{"compound": "grossular garnet Ca3Al2Si3O12", "measured": "C44 105 GPa (295 K, Brillouin scattering)", "method": "AM05", "elastic modulus C33 [GPa]": 300, "elastic modulus C44 [GPa]": 96.5, "elastic modulus C66 [GPa]": 96.5}
{"compound": "cubic ZrB12", "space_group": "No. 225", "measured": "C44 265 GPa (low-temperature measurement)", "method": "PBE+D3", "elastic modulus C33 [GPa]": 450, "elastic modulus C44 [GPa]": 264, "elastic modulus C66 [GPa]": 264}
{"compound": "hexagonal Nb4AlC3", "space_group": "No. 194", "method": "BLYP", "elastic modulus C33 [GPa]": 312, "elastic modulus C44 [GPa]": 139, "elastic modulus C66 [GPa]": 137}
{"compound": "rutile MgF2", "measured": "C33 199 GPa (tetragonal, single crystal, 298 K), C44 55.2 GPa (single crystal, 298 K, ultrasonic pulse), C66 97.8 GPa (single crystal, 298 K, ultrasonic pulse)", "method": "optB88-vdW", "elastic modulus C33 [GPa]": 199, "elastic modulus C44 [GPa]": 53.9, "elastic modulus C66 [GPa]": 95.4}
{"compound": "NaCl-type KBr", "measured": "C44 5.08 GPa (rock salt, single crystal)", "method": "r²SCAN+rVV10", "elastic modulus C33 [GPa]": 44.7, "elastic modulus C44 [GPa]": 5.1, "elastic modulus C66 [GPa]": 5.1}
{"compound": "orthorhombic Mg10Si3O14(OH)4", "space_group": "No. 34", "method": "MS2", "elastic modulus C33 [GPa]": 289, "elastic modulus C44 [GPa]": 90.9, "elastic modulus C66 [GPa]": 90.6}
{"compound": "cubic Sc2O3", "space_group": "Ia-3", "method": "r²SCANh", "elastic modulus C33 [GPa]": 295, "elastic modulus C44 [GPa]": 95.4, "elastic modulus C66 [GPa]": 95.4}
{"compound": "hcp Dy", "measured": "C33 78.6 GPa (295 K, measured values compiled by Hearmon), C44 24.7 GPa (single crystal, 300 K), C66 26.4 GPa (hexagonal, single crystal, 4.2 K)", "method": "PBE+D3", "elastic modulus C33 [GPa]": 88.9, "elastic modulus C44 [GPa]": 25.0, "elastic modulus C66 [GPa]": 26.4}
{"compound": "monazite EuPO4", "method": "RPBE", "elastic modulus C33 [GPa]": 83.8, "elastic modulus C44 [GPa]": 37.9, "elastic modulus C66 [GPa]": 39.5}
{"compound": "andradite (Ca3Fe2Si3O12)", "measured": "C44 85 GPa (andradite, garnet, single crystal, 298 K, 96 mol% andradite)", "method": "PBE+D3", "elastic modulus C33 [GPa]": 256, "elastic modulus C44 [GPa]": 74.2, "elastic modulus C66 [GPa]": 74.2}
{"compound": "berndtite (SnS2)", "space_group": "No. 164", "measured": "C33 39 GPa (2H (also labelled 1T), trigonal berndtite, single crystal, 295 K, rho*v_L^2 from time-domain Brillouin scattering velocity)", "method": "r²SCAN+D4", "elastic modulus C33 [GPa]": 25.5, "elastic modulus C44 [GPa]": 8.2, "elastic modulus C66 [GPa]": 49.4}
{"compound": "zinc-blende HgSe", "measured": "C44 22 GPa (at 300 K, by pulse-echo sound-velocity measurements)", "method": "r²SCANh", "elastic modulus C33 [GPa]": 62.5, "elastic modulus C44 [GPa]": 22.2, "elastic modulus C66 [GPa]": 22.2}